GeO2 in Cc | MACE-MPA-0 (machine-learned potential) | volume: 17.2 A^3/atom; vs measured: GeO2 (P42/mnm): volume 9.23 Å³/atom (diffraction)
A15 Nb$_{3}$Ir | GGA-PBEsol | volume: 16.7 A^3/atom; vs measured: volume 16.92 Å³/atom (diffraction)
Sr$_{4}$S$_{3}$O in Pm$\bar{3}$m | GGA-PBEsol | volume: 24.6 A^3/atom
CuAu3 in Pm-3m | GGA-PBEsol | polycrystalline Poisson's ratio ν (Hill average): 0.403 | aggregate compressional wave velocity V$_{P}$: 3.593 km s⁻¹ | shear sound speed (polycrystalline): 1.451 km s⁻¹ | Debye temperature Θ$_{D}$ from the average sound velocity: 195.6 K
zinc-blende BP in F-43m | PET-MAD-S 1.6 (machine-learned potential) | volume: 11.7 A^3/atom; vs measured: volume 11.68 Å³/atom (diffraction)
MgZnSe2 in P3m1 | GGA-PBEsol | unit-cell parameter a: 4.085 Å | unit cell dimension c: 6.712 Å | volumetric mass density: 4.238 g cm⁻³ | mean NN distance: 2.475 Å
In2NAs in P-4m2 | GGA-PBEsol | unit-cell parameter a: 3.905 Å | unit cell dimension c: 5.546 Å | volumetric mass density: 6.255 g cm⁻³ | mean NN distance: 2.325 Å
ZrTiSi in R3m | GGA-PBEsol | c$_{13}$: 88.92 GPa | c$_{33}$: 168.4 GPa | c$_{44}$: 81.63 GPa | polycrystalline Poisson's ratio ν (Hill average): 0.354